Simulation summary

rutile NiF2 [P42/mnm]
functional: r2SCAN
theoretical band gap: 3.0 eV
measured: band gap = 9.0 eV

tetragonal TmMn₂Ge₂ [I4/mmm], +3% biaxial strain in the (110) plane, other dimensions held
functional: HSE03
theoretical band gap: 0.0 eV

Pb2CdSnTe4 [I4/mmm]
functional: r2SCAN
theoretical band gap: 0.0 eV

monoclinic CuHg₂ScSe₄ [Cm]
functional: LDA
remark: doubtful: the gap is so narrow that the bands may be crossed or inverted
theoretical band gap: 0.1 eV

fcc Al
functional: rSCAN
theoretical band gap: 0.0 eV
measured: band gap = 0 eV (a metal, no gap)

cubic Y₂Si₂O₇ [Fd3̄m]
functional: HSE12s
theoretical band gap: 7.0 eV

Cu2HgGeS2Se2 [Fmm2]
functional: B3PW91
theoretical band gap: 1.1 eV

delafossite ScCuO2 [R-3m]
functional: HSE03
theoretical band gap: 3.4 eV
measured: optical gap = 3.88 eV (3-layer polytype, powder, UV-vis absorption spectra)

Sr3CaO4 [Cmmm]
functional: HSE06
theoretical band gap: 4.8 eV

monoclinic C₆H₁₈BGaO [P2₁/c], at 2 GPa
functional: HSE06+D3
theoretical band gap: 7.2 eV

orthorhombic Y₃GaO₆ [Cmc2₁]
functional: DD-r2SCANH
theoretical band gap: 6.5 eV
measured: band gap = 5.49 eV (powder, UV-visible absorption)

rhombohedral NbSnPtTe₆ [R3]
functional: HISS
theoretical band gap: 0.0 eV

hexagonal Ti₄AlGeC₂ [P6̄m2]
functional: r2SCAN
theoretical band gap: 0.0 eV

tetragonal Y₂BiTe [P4/mmm]
functional: TM
theoretical band gap: 0.0 eV

trigonal Ba₂SrZr₂HfO₉ [P3̄m1]
functional: HSE06
theoretical band gap: 4.9 eV

cubic LuMn₆Se₈ [Fm3̄m], -1% uniaxial strain along [111]
functional: HSE06
remark: not the ground state
theoretical band gap: 0.0 eV